optB86b-vdW run on tetragonal MnZnSi in I4/mmm, no. 139 (remark: doubtful) finished: magnetic moment = 0.12 μB/atom
mBEEF run on cubic ScHfIrCu in F4̄3m, no. 216 finished: formation energy = -0.68 eV/atom
DSH run on MgCd2S2Te in P3m1, +3% biaxial strain in the (0001) plane finished: computed band gap = 1.65 eV
r²SCAN+SOC run on CeCoGe3 in I4mm, +0.5% uniaxial strain along [100] finished: volume = 17.9 Å³/atom [experimental value: unstrained CeCoGe3 (I4mm): volume 18.34 Å³/atom (diffraction)]
AM05 run on monoclinic NaAgAl₂S₂Te₂ in C2, no. 5 finished: computed band gap = 1.77 eV
LAK run on PdAuAg in I4mm finished: volume = 18.2 Å³/atom
PBEsol run on ZrNbMoCu in F-43m finished: elastic constant C44 = 62.10 GPa, Drude plasma energy (mean over directions) = 4.731 eV, resistivity times mean free path, ρλ (mean over directions) = 9.510 10⁻¹⁶ Ω m², Poisson's ratio (Hill average) = 0.371, longitudinal speed of sound in a polycrystal = 5.260 km/s, transverse speed of sound in a polycrystal = 2.379 km/s
SG4 run on monoclinic ordered In₀.₅Al₀.₂₅Ga₀.₂₅As₀.₅Sb₀.₅ in Pm, no. 6 finished: bulk modulus = 54 GPa
PBEsol run on CdSe in P42/mnm, +1.2% shear strain between [110] and [001] finished: lowest optical phonon at the zone centre (negative if imaginary) = 12.67 cm⁻¹
WC run on rhombohedral KLaTe₂ in R3m, no. 160 finished: hole mass (harmonic mean over directions) = 0.551 m_e
HSE12s run on tetragonal ordered CuGa₀.₅Al₀.₅S₂ in I4̄2m, no. 121 finished: computed band gap = 2.46 eV
PBEsol run on rhombohedral Lu₂BiSbO₆ in R3, no. 146, -0.5% (0001) biaxial strain finished: lattice constant a = 5.935 Å, lattice constant c = 14.95 Å, density = 8.488 g/cm³, mean distance to the nearest neighbour = 2.116 Å, shortest distance from Sb to its first shell of neighbours = 2.071 Å, longest distance from Sb to its first shell of neighbours = 2.071 Å
r²SCAN run on CaNiO2 in Cmcm (remark: doubtful) finished: formation energy = -2.10 eV/atom
r²SCAN+D3(BJ) run on HfSSe in P3m1, +2% biaxial strain in the (0001) plane, other dimensions held finished: energy relative to the unstrained cell = 9.432 meV/atom, mean in-plane stress, positive in tension = 3.051 GPa
r²SCAN run on rhombohedral BaPtH₂ in R3̄m, no. 166 finished: volume = 19.1 Å³/atom
HSE06+D3 run on hexagonal ordered Ga₀.₅Al₀.₅S in P6̄m2, no. 187 finished: volume = 22.0 Å³/atom
PET-MAD-S 1.6 (machine-learned potential) run on B4 magnesium selenide, +2% biaxial strain parallel to (0001), zero out-of-plane strain finished: energy relative to the unstrained cell = 7.148 meV/atom, mean in-plane stress, positive in tension = 2.077 GPa
PBEsol run on orthorhombic Ta₂ZrGe₆ in C222, no. 21 finished: volume = 16.3 Å³/atom
PBEsol run on tetragonal NbRu₂In in I4/mmm, no. 139 finished: volume = 15.7 Å³/atom
rVV10 run on trigonal SnB₂O₃F₂ in P31m, no. 157 finished: computed smallest direct gap = 4.655 eV
PBEsol run on DyIrSi3 in I4mm, -1% uniaxial strain along [100] finished: volume = 16.7 Å³/atom
PBEsol run on rhombohedral Lu₂NO in R3̄m, no. 166 finished: volume = 12.7 Å³/atom
optPBE-vdW run on Cd2Hg3Zn3Se8 in P3m1 finished: formation energy = -0.43 eV/atom
PET-OMat-S+D3(BJ) (machine-learned potential) run on tetragonal Mg₂AuGaSe₄ in I4̄2m, no. 121, at 4 GPa finished: lowest optical phonon at the zone centre (negative if imaginary) = -25.72 cm⁻¹